## orthorhombic ZrMnP in Pnma
DFT (r2SCAN) results
cell volume per atom: 14.8 Å³/atom

## α-Nd2S3
HSE06+D3 results
cell volume per atom: 22.7 Å³/atom

## orthorhombic Zr5B6 in Cmmm
DFT (r2SCAN) results
cell volume per atom: 12.7 Å³/atom

## orthorhombic BiCu3S3 in P2_12_12_1
DFT (r2SCAN) results
cell volume per atom: 19.2 Å³/atom
lab value: volume = 19.26 Å³/atom (diffraction)

## (NS2)(AsF6) in C2/m
rev-vdW-DF2 results
cell volume per atom: 16.0 Å³/atom

## AgZn2InTe4 in I-4
hybrid DFT (HSE06) results
cell volume per atom: 31.4 Å³/atom

## η-carbide Mo4Co2C
DFT (r2SCAN) results
cell volume per atom: 12.7 Å³/atom

## monoclinic ZrNbSe4 in P2/m
rev-vdW-DF2 results
cell volume per atom: 23.1 Å³/atom

## B2 HfPd
DFT (r2SCAN) results
cell volume per atom: 18.1 Å³/atom

## rhombohedral Sn3Te4 in R-3m
r²SCAN+rVV10 results
cell volume per atom: 32.1 Å³/atom

## ErVO4 in I41/amd
DFT (r2SCAN) results
cell volume per atom: 12.9 Å³/atom
lab value: volume = 13.17 Å³/atom (diffraction)

## orthorhombic MgW2O6 in Pmn2_1
r²SCAN+U results
cell volume per atom: 11.6 Å³/atom